* beta-quartz silicon(IV) oxide, +1.2% [0001] uniaxial strain: HSE06 hybrid DFT computed bandgap 7.46 eV [lab value: unstrained SiO2 (phase not stated): band gap = 9.0 eV (indirect)]
* GeSi7C2 in Cm: r2SCAN meta-GGA volume per atom 16.1 Å³ per atom
* monoclinic Ca3MgW4O16 in C2: DFT (PBEsol) enthalpy of formation -2.64 eV per atom
* trigonal manganese silicon telluride (Mn3Si2Te6) in P-31c: DFT (PBEsol) (remark: not the ground state) net magnetization 1.18 μB per atom
* orthorhombic InGaNSb in Pmmm: DFT (PBEsol) density ρ 7.149 g/cm3, mean nearest-neighbour distance 2.624 Å, unit-cell edge length a 3.707 Å, b-axis length 3.715 Å, c 5.402 Å, average N-site bond length (12 nearest neighbors) 3.059 Å
* In5Ga2NSb6 in R3m: PET-OMat-S (machine-learned potential) enthalpy of formation 0.03 eV per atom
* trigonal LiSmPd2P2 in P-3m1, +2.4% [1-100] uniaxial strain: DFT (PBEsol) volume per atom 16.1 Å³ per atom
* orthorhombic Cs3LiPd2H4 in Amm2: HSE12 computed bandgap 0.94 eV
* monoclinic Au2HgSiS3Se in Cm: GW (G0W0@HSE06) computed bandgap 1.53 eV
* RuCu2O5 in I4mm, -1.6% biaxial strain in the (001) plane: rev-vdW-DF2 density of electronic states g(E) within roughly 0.2 eV on either side of the Fermi level 0.224 states/eV per atom, total energy per atom referenced to zero strain 5.850 meV/atom, average of the two in-plane principal stresses (tension taken as positive) -3.512 GPa
* tetragonal Ti2Cu2Co2ZnAl in P-4m2: SevenNet-0 (machine-learned potential) volume per atom 12.7 Å³ per atom
* triclinic Pd10SeS7 in P1, -1% [010] uniaxial strain: r2SCAN meta-GGA longest Pd–neighbour distance in the first coordination sphere 2.685 Å, mean transverse strain ε_trans 0.426 %
* C7H5P in Pc, +1% uniaxial strain along [010], other dimensions held: HSE06+D3 mean nearest-neighbour distance 1.163 Å, shortest P–X distance (X in the first shell) 1.716 Å, longest P–neighbour distance in the first coordination sphere 1.720 Å
* tetragonal Mg4Pd3In in P4/mmm, +2.4% [001] uniaxial strain: WC density of electronic states g(E) within roughly 0.2 eV on either side of the Fermi level 0.329 states/eV per atom
* A7 P in R-3m, -1% biaxial strain in the (0001) plane: rev-vdW-DF2 computed bandgap 0.00 eV [lab value: unstrained P (black phosphorus, Cmce): band gap = 0.3 eV (direct)]
* monoclinic SrTaH7 in P21/m, under 3 GPa: HSE06 hybrid DFT unit-cell edge length a 3.705 Å, b-axis length 6.743 Å, c 6.769 Å, density ρ 5.436 g/cm3, mean nearest-neighbour distance 1.863 Å, shortest Ta–X distance (X in the first shell) 1.754 Å
* rock-salt SnSe in Fm-3m: AM05 volume per atom 26.9 Å³ per atom [lab value: volume = 27.27 Å³/atom (diffraction)]
* hexagonal V4AuAlC2 in P-6m2: r2SCAN meta-GGA unit-cell edge length a 2.916 Å, c 13.16 Å, density ρ 7.740 g/cm3, mean nearest-neighbour distance 2.194 Å
* monoclinic C6H5N3OS in P21, under 6 GPa: DFT-LDA (remark: doubtful) conduction-band effective mass 5.83 m_0
* trigonal MgPbSnTe3 in P3m1, uniaxial ε_[0001] = +3%, ε⊥ = 0: PET-OMat-S (machine-learned potential) total energy per atom referenced to zero strain 5.081 meV/atom, axial stress under uniaxial loading (tensile positive) 1.662 GPa
* rhombohedral RbScTe2 in R-3m: r2SCAN meta-GGA conduction-band effective mass 0.66 m_0
* trigonal Ga5Al3TeSe7 in P3m1: r2SCAN+D3(BJ) conduction-band effective mass 0.52 m_0
* LaBiS in P4/nmm, -1.6% biaxial strain in the (001) plane: v2-sregTM (remark: doubtful: the k-mesh, or the interpolation on it, may be too coarse) density of electronic states g(E) within roughly 0.2 eV on either side of the Fermi level 0.098 states/eV per atom
* tetragonal Cs2SF2Br4 in I4/mmm: DD-r2SCANH computed minimum direct band gap 3.632 eV